First-principles data

r2SCAN+rVV10 gives a (010) slab of plumbous oxide (PbO) (space group P2_12_12_1) (8.2 Å thin film) a calculated smallest direct gap of 2.646 eV. Experimentally, bulk PbO (P4/nmm) has a smallest direct gap of 2.84 eV (300 K, optical absorption).
HSE06 gives the (100) surface of AgSbS (space group Pnma) (6.2 Å film) a calculated smallest direct gap of 1.443 eV.
PBEsol predicts that K2 Pd3 Te4 (space group Fmmm) (remark: doubtful: the gap is so narrow that the bands may be crossed or inverted) has a calculated smallest direct gap of 0.285 eV.
HISS predicts that Cd2 S4 Se1 Zn3 (space group Imm2) has a calculated smallest direct gap of 2.746 eV and a hole mass (harmonic mean over directions) of 0.479 m_e.
PBEsol predicts that Cs2 H4 Pd1 (space group P4_2/mnm) has a calculated smallest direct gap of 2.984 eV.
LDA gives the (110) surface of LiAlSe2 (space group I-42d) (6.2 Å film) a calculated smallest direct gap of 2.317 eV. In experiments on bulk LiAlSe2 (Pna21), the band gap is 3.6 eV (powder, optical band gap).
HSE06 gives AlBAs2 (space group P-4m2) a calculated smallest direct gap of 1.299 eV.
HSE06 predicts that Al2 Ga3 P4 Sb1(100) (space group Imm2) (7.9 Å thin film) has a calculated smallest direct gap of 1.586 eV.
HISS predicts that chalcopyrite CdSiSb2(110) (9.0 Å thin film) has a calculated smallest direct gap of 1.050 eV.
r²SCAN gives the (001) surface of LiAlH4 (space group I41/a) (5.2 Å film) a calculated smallest direct gap of 5.083 eV.
PBEsol gives a (11-20) slab of cadmium carbodiimide (CdCN2) (space group R-3m) (15.9 Å thin film) a calculated smallest direct gap of 2.242 eV.
HISS predicts that ordered Mg0.25Zn0.75S(010) (space group Cm) (5.8 Å thin film) has a calculated smallest direct gap of 4.445 eV. Experimentally, Mg0.25Zn0.75S (alloy, P63mc) has a band gap of 3.95 eV (film, 300 K, optical transmission).
HSEsol predicts that the (100) surface of MgHg2Se3 (space group Imm2) (10.8 Å film) has a calculated smallest direct gap of 1.718 eV.
HSE06 predicts that a (001) slab of potassium tribromide (KBr3) (space group P-1) (21.0 Å thin film) has a calculated smallest direct gap of 2.690 eV.
HSE06 gives the (11-20) surface of In2Ga2N3As (space group R3m) (3.5 Å film) a calculated smallest direct gap of 2.708 eV.
SOGGA gives Al1 Ga4 P4 Sb1(010) (space group Cm) (7.9 Å thin film) a calculated smallest direct gap of 1.256 eV.
HSE06 predicts that a (010) slab of copper indium disulfide (CuInS2) (space group Pna2_1) (11.6 Å thin film) has a calculated smallest direct gap of 1.773 eV. When bulk CuInS2 (tetragonal, I-42d) is measured, the band gap is 1.5 eV (direct).
HSE06 gives Ga2 O7 Si2(010) (space group P2_1/c) (14.1 Å thin film) a calculated smallest direct gap of 4.752 eV.
SCAN+rVV10 gives a sheet of AsP3 (space group Pm) (3 layers) a calculated smallest direct gap of 0.973 eV.
HSE06 gives As1 Ba1 H1 Mg1(101) (space group P4/nmm) (11.9 Å thin film) a calculated smallest direct gap of 2.229 eV.
PBEsol gives F6 Mg1 Zn2 (space group P-31m) a calculated smallest direct gap of 4.726 eV.
LDA predicts that K1 Sc1 Se2 (space group R3m) has a calculated smallest direct gap of 1.852 eV.
r²SCAN predicts that Cl1 Cs3 F2(10-10) (space group P-3m1) (15.2 Å thin film) has a calculated smallest direct gap of 4.955 eV.
HISS gives Cl2 F1 Rb1(010) (space group Cm) (4.6 Å thin film) a calculated smallest direct gap of 5.514 eV.